First-principles data

With hybrid DFT (HSE06), we obtain for Al₄CuGaSe₈ (P-42m) a highest vibration at Γ, without the longitudinal shift, in HSE06 of 429 cm⁻¹, a strength of the strongest infrared line in HSE06 of 1489 km/mol per formula unit, a strength per volume of all the infrared lines in HSE06 of 12.22 km/mol per Å³ and a share of the strongest infrared line in the strength of all, in HSE06 of 36 %.

With hybrid DFT (HSE06), we obtain for stannite Cu2ZnGeS4 (I-42m) a highest vibration at Γ, without the longitudinal shift, in HSE06 of 388 cm⁻¹, a strength of the strongest infrared line in HSE06 of 538 km/mol per formula unit, a strength per volume of all the infrared lines in HSE06 of 11.36 km/mol per Å³, a share of the strongest infrared line in the strength of all, in HSE06 of 31 % and a frequency of the strongest infrared line in HSE06 of 372 cm⁻¹.

With hybrid DFT (HSE06), we obtain for magnesiochromite (Cr₂MgO₄) a highest vibration at Γ, without the longitudinal shift, in HSE06 of 693 cm⁻¹, a strength of the strongest infrared line in HSE06 of 2799 km/mol per formula unit, a strength per volume of all the infrared lines in HSE06 of 64.24 km/mol per Å³, a share of the strongest infrared line in the strength of all, in HSE06 of 60 % and a frequency of the strongest infrared line in HSE06 of 474 cm⁻¹. In experiments on it, the highest zone-centre phonon is 684 cm⁻¹ (single crystal, Raman).

Calculations on Ba₄InO₈Ta (Cmmm) with hybrid DFT (HSE06) yield a highest vibration at Γ, without the longitudinal shift, in HSE06 of 800 cm⁻¹, a strength of the strongest infrared line in HSE06 of 2761 km/mol per formula unit, a strength per volume of all the infrared lines in HSE06 of 54.50 km/mol per Å³, a share of the strongest infrared line in the strength of all, in HSE06 of 22 % and a frequency of the strongest infrared line in HSE06 of 319 cm⁻¹.